Computed values

We ran PBEsol+SOC on Ca2IrCuN2 (Pmmm) and found that its density of states within about 0.2 eV of the Fermi level is 0.327 states/eV per atom.

We ran MACE-MPA-0 (machine-learned potential) on TaVSn (Imma) and found that its bulk modulus is 178 GPa.

We ran r2SCAN on AgCuCdSnS4 (I-4) and found that its volume is 22.8 Å³ per atom.

When BaCaZn (P4/mmm) is calculated with r2SCAN+SOC, the density of states within about 0.2 eV of the Fermi level is 0.831 states/eV per atom.

We ran HSE06 on Sr2Mn2OTe2F2 (I4/mmm) (-1% uniaxial strain along [110]) and found that its calculated band gap is 2.36 eV.

We ran SevenNet-l3i5 (machine-learned potential) on YMoSi (P4/nmm) and found that its shear modulus (Hill average) is 37.72 GPa, its Young's modulus (Hill average) is 98.51 GPa, its elastic constant C11 is 133.8 GPa, its elastic constant C12 is 102.4 GPa, its elastic constant C13 is 59.33 GPa and its elastic constant C33 is 91.05 GPa.

We ran HISS on SrLi2Al3 (P6/mmm) and found that its calculated band gap is 0.00 eV.

We ran PBEsol on germanium ditelluride (GeTe2) (P41212) (remark: without LO-TO splitting) and found that its highest zone-center phonon is 228 cm⁻¹.

We ran PBEsol on NbRh2 (P63/mmc) and found that its bulk modulus is 258 GPa.

When HfTiSn2C4 (P3m1) is calculated with optPBE-vdW, the volume is 15.8 Å³ per atom.

When BeHg3S2Se2 (Fmm2) is calculated with B3PW91, the calculated band gap is 1.31 eV.

We ran PBEsol on RbLiZnS2 (C2/c) (+4.5% biaxial strain in the (100) plane) and found that its volume is 22.6 Å³ per atom.

We ran r2SCAN on Ta3Nb4 (I4/mmm) and found that its volume is 18.0 Å³ per atom.

We ran PBEsol on In2C3N6 (C2/m) and found that its elastic Debye temperature is 393.4 K.

Experimentally, AlAs (F-43m) at ambient pressure has a bulk modulus of 74 GPa (X-ray diffraction in a diamond anvil cell). We ran PET-OMAD-S (machine-learned potential) on cubic aluminum arsenide (at 6 GPa) and found that its bulk modulus is 94 GPa.

We ran TM on CsK2OI (P4/mmm) and found that its formation energy is -1.33 eV per atom.